HfSe4Zr in C2/m, free-standing 2D crystal, 2-layer-thick film by LDA -> ionisation energy 5.68 eV
Sc2SeTe2 in R-3m, free-standing 2D crystal, 1 layer thick by PBE+D2 -> ionisation energy 5.08 eV
antifluorite Mg2Pb, (110) surface, 9.8 Å thick layer by r2SCAN -> ionisation energy 3.70 eV
Hg2MgSTe2 in Imm2, (100) surface, 8.9 Å thick layer by PBEsol -> ionisation energy 5.28 eV
rhombohedral Al4C3 in R-3m, (11-20) surface, 8.4 Å film by r2SCAN -> ionisation energy 4.89 eV
vacancy-ordered double perovskite Cl6Rb2Ti, (111) surface, 17.7 Å thick layer by LDA -> ionisation energy 6.89 eV
MgTe in Fm-3m, (110) surface, 16.7 Å thick layer by PBEsol -> ionisation energy 4.72 eV
InAlAs2 in P3m1, (11-20) surface, 4.1 Å film by HSEsol -> ionisation energy 6.01 eV
wurtzite InN in P63mc, (10-10) surface, 15.5 Å film by PBE -> ionisation energy 5.15 eV
AsGaInSb in R3m, (11-20) surface, 8.8 Å thick layer by LAK -> ionisation energy 4.97 eV
S2W, free-standing 2D crystal by revPBE -> ionisation energy 5.62 eV
CGeSi2 in P3m1, (11-20) surface, 8.5 Å thick layer by r2SCAN -> ionisation energy 4.58 eV
O5S3W4 in Cm, free-standing 2D crystal, 1 layer thick by r²SCAN+rVV10 (remark: doubtful) -> ionisation energy 5.45 eV
CuI in P3m1, sheet, 1 layer by LDA -> ionisation energy 4.80 eV [expt.: CuI (F-43m): ionisation energy 6 eV (photoemission threshold)]
Al2O3, thin (0001)-oriented layer, thickness of about 13 Å, with substitution of the outermost Al by Sc by PBEsol -> ionisation energy 2.90 eV
In3P2Sb in I-4m2, (100) surface, 6.6 Å thick layer by r²SCAN+D3(BJ) -> ionisation energy 4.89 eV
AsIn, thin (110)-oriented layer, thickness of about 9 Å, with substitution of the outermost As by Sb by r²SCAN+rVV10 -> ionisation energy 4.68 eV
corundum-type In2O3 in R-3c, (0001) surface, 7.4 Å thick layer by PBE+rVV10L -> ionisation energy 6.62 eV [expt.: In2O3 (Ia-3): ionisation energy 8.15 eV]
BrPZn2 in R3m, free-standing 2D crystal, 1 layer thick by rVV10 (remark: doubtful) -> ionisation energy 4.21 eV
Hg2ZnTe3 in Imm2, (010) surface, 20.6 Å film by PBEsol+D3 -> ionisation energy 5.01 eV
Ga3P2As in Imm2, (010) surface, 5.9 Å film by HSE06@PBE -> ionisation energy 5.54 eV
zinc-blende InP in F-43m, (110) surface, 16.6 Å film by vdW-DF2 -> ionisation energy 5.36 eV [expt.: ionisation energy 5.69 eV ((110) face, photoelectric threshold)]
α-SnSe in Pnma, sheet, 1 layer by rev-vdW-DF2 -> ionisation energy 4.49 eV [expt.: SnSe (orthorhombic (GeS-type, Pnma)): ionisation energy 4.92 eV ((100) face, XPS secondary cut-off)]
AlAsInSb in R3m, (11-20) surface, 8.6 Å thick layer by revPBE+D3 -> ionisation energy 4.68 eV
GeSiSn2 in P3m1, (11-20) surface, 6.4 Å thick hydrogen-passivated film by PBEsol -> ionisation energy 4.99 eV
Ag2BaS4Sn in I222, (010) surface, 3.6 Å thick layer by r2SCAN -> ionisation energy 6.04 eV
AsBrSn2 in Pmn2_1, free-standing 2D crystal, 1 layer thick by rev-vdW-DF2 -> ionisation energy 5.32 eV
monoclinic Ga2S3 in Cc, (010) surface, 6.6 Å thick layer by PBE+D3(BJ) -> ionisation energy 5.96 eV
orthorhombic LaLuO3, (001) surface, 8.7 Å thick layer by PBE+D3(BJ) -> ionisation energy 4.98 eV
Al4AsSb3 in Cm, (010) surface, 4.3 Å film by HSE03 -> ionisation energy 5.58 eV
chalcopyrite AgGaS2 in I-42d, (110) surface, 4.1 Å thick layer by PBE -> ionisation energy 6.33 eV
PbPdSr4 in Pmn2_1, (100) surface, 8.0 Å thick layer by vdW-DF-cx -> ionisation energy 1.46 eV